Computed values

Compound & Space group & System & Functional & Remark & Volume per atom [Å³ per atom] & experiment \\
\hline
delafossite YCuO2 & R-3m & under biaxial strain of +2.4% in the (10-10) plane & PET-OMAD-S (machine-learned potential) & - & 15.5 & - \\
NpN2 & Fm-3m & - & r²SCAN & - & 11.9 & volume = 12.57 Å³/atom (298 K, diffraction) \\
Ge4S3Te & Amm2 & - & DFT-LDA & doubtful: it relaxed to a cell whose proportions differ from the given one's by over 8% & 20.5 & - \\
NaPdAu3C6N6 & P312 & under 4 GPa & r²SCAN & - & 14.9 & - \\
RbLiSe & P4/nmm & +2.4% uniaxial strain parallel to [100] & rev-vdW-DF2 & - & 27.1 & - \\
CePtIn2 & Cmcm & - & r²SCAN & doubtful: the cell isn't fully relaxed & 23.0 & - \\
MnTi2Se4 & C2/m & FM configuration & WC & - & 19.3 & - \\
VTa2Si2 & P4/mbm & - & r²SCAN & - & 14.8 & - \\
CuAu-I ordered InGaAs2 & P-4m2 & - & r²SCAN & - & 25.5 & - \\
HfZr3Se6Te2 & P3m1 & under 3 GPa & rev-vdW-DF2 & - & 24.3 & - \\
VZn & P4/nmm & - & MACE-MPA-0 (machine-learned potential) & - & 13.4 & - \\
C6H3F5O3Se & P-1 & under 0.5 GPa & MACE-MPA-0+D3(BJ) (machine-learned potential) & - & 11.3 & - \\